Simulation summary

LDA predicts that delta-hafnium(III) nitride has a N(E) within ~0.4 eV of E_F of 0.292 states/eV per atom. PBE predicts that a (11-20)-oriented surface of hexagonal nickel sulphide (5.1 Å thin film) has a N(E) within ~0.4 eV of E_F of 0.764 states/eV per atom. r2SCAN gives vanadium diboride (VB2) (Cmmm) a N(E) within ~0.4 eV of E_F of 0.358 states/eV per atom. PBEsol gives the neutral C vacancy (next to 3 Nb and 3 W) in ordered Ta0.5Nb0.5WC2 (P3m1) (32 atoms/cell) a N(E) within ~0.4 eV of E_F of 0.347 states/eV per atom. revPBE predicts that a N substitutional on Si in MgB2Si2 (Pnnm) (N doping level: 25%) has a N(E) within ~0.4 eV of E_F of 0.300 states/eV per atom. r2SCAN predicts that ordered PtNiGe0.75Si1.25 (Pm) has a N(E) within ~0.4 eV of E_F of 0.262 states/eV per atom. r2SCAN predicts that an In substitutional on Al in Al2Ti5C3 (R-3m) (In doping level: 25%) has a N(E) within ~0.4 eV of E_F of 0.304 states/eV per atom. PBE predicts that an Ag substitutional on Pb in SnPb (R-3m) (1/16 substitution) (remark: doubtful: the k-mesh, or the interpolation on it, may be too coarse) has a N(E) within ~0.4 eV of E_F of 0.592 states/eV per atom. r2SCAN+rVV10 predicts that a N substitutional on O in VAgOSe (Pmm2) (N doping level: 25%) has a N(E) within ~0.4 eV of E_F of 0.331 states/eV per atom, a spin polarization ratio near the Fermi energy of 93.11 %, a total magnetization of the cell of 7 μ_B and a largest local magnetic moment (spin contribution) of 1.918 μ_B. rev-vdW-DF2 gives NbMoSe4 (P-6m2) a N(E) within ~0.4 eV of E_F of 0.402 states/eV per atom. LDA predicts that ordered Sn1.5Ge0.5C (I-4m2) has a N(E) within ~0.4 eV of E_F of 0.326 states/eV per atom. PBE gives the neutral Ga vacancy in GaAuO2 (P63/mmc) (32 atoms/cell) (remark: doubtful) a N(E) within ~0.4 eV of E_F of 0.360 states/eV per atom. SCAN predicts that an Al substitutional on In in InFe3C (Pm-3m) (Al doping level: 25%) has a N(E) within ~0.4 eV of E_F of 0.723 states/eV per atom, a spin polarization ratio near the Fermi energy of -46.90 %, a total magnetization of the cell of 22.99 μ_B and a largest local magnetic moment (spin contribution) of 2.063 μ_B. r2SCAN predicts that the neutral Mo vacancy in cubic perovskite MoBaO3 (35 atoms/cell) has a N(E) within ~0.4 eV of E_F of 0.351 states/eV per atom. optB88-vdW predicts that Al2V3TiC2 (P3m1) has a N(E) within ~0.4 eV of E_F of 0.526 states/eV per atom. RPBE predicts that Fe3Co4Ni5 (Pmmm) has a N(E) within ~0.4 eV of E_F of 0.841 states/eV per atom, a spin polarization ratio near the Fermi energy of -58.76 % and a largest local magnetic moment (spin contribution) of 2.753 μ_B. RPBE gives a Pt substitutional on Ni (next to 8 Ni and 4 Si) in GaNi6Si (P4/mmm) (Pt doping level: 8.33%) (remark: doubtful) a N(E) within ~0.4 eV of E_F of 0.702 states/eV per atom and a spin polarization ratio near the Fermi energy of -25.31 %. r2SCAN predicts that a Sn substitutional on Si in TiGeSi (F222) (1/12 substitution) has a N(E) within ~0.4 eV of E_F of 0.358 states/eV per atom. PBE+D3(BJ) gives MoNbS2Se2 (P3m1) (remark: doubtful) a N(E) within ~0.4 eV of E_F of 0.386 states/eV per atom. PBE predicts that ordered W0.5Mo0.5 (Ama2) has a N(E) within ~0.4 eV of E_F of 0.532 states/eV per atom. PBE gives a Bi substitutional on Ge (next to 4 Ge) in Ge2Si2C (Cm) (1/12 substitution) a N(E) within ~0.4 eV of E_F of 0.228 states/eV per atom. r2SCAN+D3(BJ) predicts that WTaS4 (P-6m2) has a N(E) within ~0.4 eV of E_F of 0.334 states/eV per atom. optB86b-vdW gives an Al substitutional on Ge (site 5 of 5) in Sn3Ge5CSi3 (P3m1) (Al doping level: 20%) a N(E) within ~0.4 eV of E_F of 0.197 states/eV per atom. PBEsol gives a neutral Ge vacancy (next to 3 Si and 1 Sn) in SnSiGe2 (R3m) (28-atom cell) a N(E) within ~0.4 eV of E_F of 0.239 states/eV per atom. AM05 gives ordered Hf0.75Ti0.25C (Cmmm) a N(E) within ~0.4 eV of E_F of 0.154 states/eV per atom. PBE predicts that PtSeTe (P3m1) has a N(E) within ~0.4 eV of E_F of 0.334 states/eV per atom. TPSS predicts that W3Hf3Sb2 (R32) has a N(E) within ~0.4 eV of E_F of 0.553 states/eV per atom. r2SCAN predicts that Ir3RuO8 (Cmmm) has a N(E) within ~0.4 eV of E_F of 0.451 states/eV per atom. PBEsol gives face-centered cubic elemental rhodium a N(E) within ~0.4 eV of E_F of 1.348 states/eV per atom, a VRH shear modulus G of 174.5 GPa, a Hill-averaged Young's modulus of 437.8 GPa, a C11 of 473.1 GPa, a C12 of 209.0 GPa and a C44 of 210.4 GPa. Experimentally, it has a shear modulus of 147 GPa (fcc, 298 K, annealed), a Young's modulus of 378 GPa, a C11 of 413 GPa (single crystal), a C12 of 193.5 GPa (single crystal, 300 K) and a C44 of 184.1 GPa (single crystal, 300 K). PBEsol gives a Li substitutional on Cu (site 4 of 4) in Cu2NiCo2 (P3m1) (Li doping level: 25%) (remark: doubtful) a N(E) within ~0.4 eV of E_F of 0.843 states/eV per atom, a spin polarization ratio near the Fermi energy of -54.70 % and a total magnetization of the cell of 7.626 μ_B. PBE gives Ga substituting for Pb in PbNi3SnS2 (R-3m) (1 in 4) (remark: doubtful) a N(E) within ~0.4 eV of E_F of 0.511 states/eV per atom. PBE predicts that a neutral Li vacancy (site 3 of 3) in Li7Mg (P-6m2) (48-atom cell) has a N(E) within ~0.4 eV of E_F of 0.458 states/eV per atom.